DFT results

In the lab, unstrained CdCl2 (R-3m) shows a band gap of 6.4 eV (single crystal, near-normal-incidence reflectance). HSE06 predicts that CdCl2 (Pnnm) (using the CaCl2 cell parameters) has a calculated direct gap Eg,dir of 3.668 eV. HSE06@PBE gives ordered Hg0.25Zn0.75S0.875Se0.125 (P3m1) (+2% biaxial (11-20) strain at constant perpendicular cell length) a calculated direct gap Eg,dir of 1.496 eV.